DFT results

Ag2CuSbSe4 (space group #121)
functional: DFT-r2SCAN
lattice constant a: 5.750 Å
lattice constant c: 12.47 Å
density: 5.774 g/cm³
mean distance to the nearest neighbour: 2.492 Å
shortest distance between two atoms: 2.420 Å

Ru2BiO6 (space group #162)
functional: DFT-r2SCAN
lattice constant a: 5.236 Å
lattice constant c: 4.753 Å
density: 7.464 g/cm³
mean distance to the nearest neighbour: 1.999 Å
shortest distance between two atoms: 1.954 Å

Rb2HgO2 (space group I4/mmm)
functional: DFT-HSE06
lattice constant a: 4.181 Å
lattice constant c: 14.29 Å
density: 5.366 g/cm³
mean distance to the nearest neighbour: 2.290 Å
shortest distance between two atoms: 1.958 Å
experiment: a = 4.13, c = 14.19 Å (powder, diffraction)

Y6Rh5Pd (space group Cmmm)
functional: DFT-r2SCAN
lattice constant a: 4.837 Å
lattice constant b: 14.51 Å
lattice constant c: 6.896 Å

Sc2ZrGa9 (space group P4/mmm)
functional: DFT-r2SCAN
lattice constant a: 4.085 Å
lattice constant c: 12.22 Å

hexagonal Ti5Si3, Co_{Ti} defect (15-fold site), 1 in 20
functional: DFT-r2SCAN
lattice constant a: 7.427 Å
lattice constant c: 5.103 Å
mean distance from the doped site to its 15 nearest neighbours: 2.954 Å
change in volume per atom: -1.245 %

ordered Mg0.5Zn0.5La (space group #225)
functional: DFT-r2SCAN
lattice constant a: 7.716 Å
density: 5.314 g/cm³
mean distance to the nearest neighbour: 3.341 Å
shortest distance between two atoms: 3.341 Å

SrRuSb2 (space group P4/nmm)
functional: DFT-r2SCAN
lattice constant a: 4.401 Å
lattice constant c: 11.02 Å
density: 6.724 g/cm³
mean distance to the nearest neighbour: 2.931 Å
shortest distance between two atoms: 2.596 Å

Hf2ZrS3Se3 (space group R3), Mo substituting for Zr, 1 in 4
functional: r²SCAN+rVV10
lattice constant a: 6.370 Å
lattice constant c: 18.14 Å
mean distance from the doped site to its 6 nearest neighbours: 2.552 Å
change in volume per atom: -1.338 %

Ti5V7 (space group #164)
functional: DFT-r2SCAN
lattice constant a: 5.030 Å
lattice constant c: 8.221 Å

TiCrN (space group #129)
functional: DFT-r2SCAN
lattice constant a: 2.946 Å
lattice constant c: 7.106 Å

NaBGeO4 (space group I-4), Pb substituting for Na, 1 in 8
functional: DFT-r2SCAN
lattice constant a: 4.863 Å
lattice constant c: 6.951 Å
mean distance from the doped site to its 4 nearest neighbours: 2.447 Å
change in volume per atom: 3.069 %

AuCu2SiS4 (space group I-42m)
functional: DFT-r2SCAN
lattice constant a: 5.422 Å
lattice constant c: 10.09 Å

Pt2CuAl (space group P4/mmm), Sb substituting for Cu, 1 in 8
functional: DFT-r2SCAN
lattice constant a: 3.982 Å
lattice constant c: 3.559 Å
mean distance from the doped site to its 12 nearest neighbours: 2.797 Å
change in volume per atom: 2.596 %

ordered CsBr0.6I0.4 (space group #12), Se_{I} defect, 1 in 6
functional: DFT-HSE06
lattice constant a: 19.08 Å
lattice constant b: 5.151 Å
lattice constant c: 13.69 Å
mean distance from the doped site to its 7 nearest neighbours: 3.983 Å
change in volume per atom: -0.897 %

LaSF (space group #62), O_{F} defect, 1 in 8
functional: DFT-r2SCAN
lattice constant a: 6.836 Å
lattice constant b: 4.239 Å
lattice constant c: 9.388 Å
mean distance from the doped site to its 3 nearest neighbours: 2.358 Å
change in volume per atom: 0.200 %

Ti8AlS9 (space group #160), far pair
functional: DFT-r2SCAN
lattice constant a: 9.795 Å
lattice constant c: 19.36 Å
shortest distance between the two Al atoms: 5.655 Å

YCuS2 (space group #62), As_{S} defect (4-fold site), 1 in 16
functional: DFT-r2SCAN
lattice constant a: 13.58 Å
lattice constant b: 3.941 Å
lattice constant c: 6.243 Å
mean distance from the doped site to its nearest neighbour: 2.351 Å
change in volume per atom: 0.865 %

CaAg2Zn2 (space group #139)
functional: DFT-r2SCAN
lattice constant a: 4.211 Å
lattice constant c: 11.26 Å

Cu2CdGeSe4 (space group #31), Te_{Se} defect (site 3 of 3), 1 in 16
functional: DFT-r2SCAN
lattice constant a: 8.144 Å
lattice constant b: 6.924 Å
lattice constant c: 6.649 Å
mean distance from the doped site to its 4 nearest neighbours: 2.623 Å
change in volume per atom: 1.427 %

La2AuIn8 (space group #123)
functional: DFT-r2SCAN
lattice constant a: 4.823 Å
lattice constant c: 12.37 Å

Nb2W3MoC6 (space group Pmm2)
functional: DFT-r2SCAN
lattice constant a: 2.842 Å
lattice constant b: 2.957 Å
lattice constant c: 15.38 Å

PtN2 (space group Pa-3), Bi substituting for Pt, 1 in 8
functional: DFT-r2SCAN
lattice constant a: 4.911 Å
mean distance from the doped site to its 6 nearest neighbours: 2.281 Å
change in volume per atom: 5.784 %

Y3Fe7Co2 (space group #12)
functional: DFT-PBEsol
lattice constant a: 8.577 Å
lattice constant b: 4.953 Å
lattice constant c: 8.563 Å